At the OFR2 level, Hf2N2Nb in R-3m, no. 166 shows a formation energy of -1.37 eV per atom.
According to r²SCAN+D3(BJ), F4La2S2Sr in I4/mmm, no. 139 has a formation energy of -3.78 eV per atom.
According to DFT-LDA, CdCl4Nb in C2/m, no. 12 has a formation energy of -1.31 eV per atom.
At the HSE level, TiHfCN in Pmm2 (remark: doubtful: it includes the strain energy of another functional's geometry) shows a formation energy of -0.80 eV per atom.
According to HSE, Ag2Au2In3Sn5 in Fmm2, no. 42 has a formation energy of -0.05 eV per atom.
At the GGA-PBEsol level, VGa in Cmcm shows a formation energy of -0.17 eV per atom.
At the SOGGA11 level, C6HfSi2Ti3 in P3m1, no. 156 shows a formation energy of -0.27 eV per atom.
At the BLYP+D3(BJ) level, CaClNSr in R3m, no. 160 shows a formation energy of -2.22 eV per atom.
According to MACE-MPA-0+D3(BJ) (machine-learned potential), Mg2PbS2Se in C2/m, no. 12 has a formation energy of -1.16 eV per atom.
Experiment gives Cu2Sb (P4/nmm) a formation enthalpy of -12 kJ/mol (thermochemical compilation). According to HSE, Cu2Sb in P4/nmm, no. 129 has a formation energy of -0.05 eV per atom.
According to HSE, Cs2O5Ti2 in C2/m, no. 12 (remark: doubtful: it includes the strain energy of another functional's geometry) has a formation energy of -2.76 eV per atom.
At the rev-vdW-DF2 level, AsSbSr3 in Pmmn, no. 59 shows a formation energy of -1.11 eV per atom.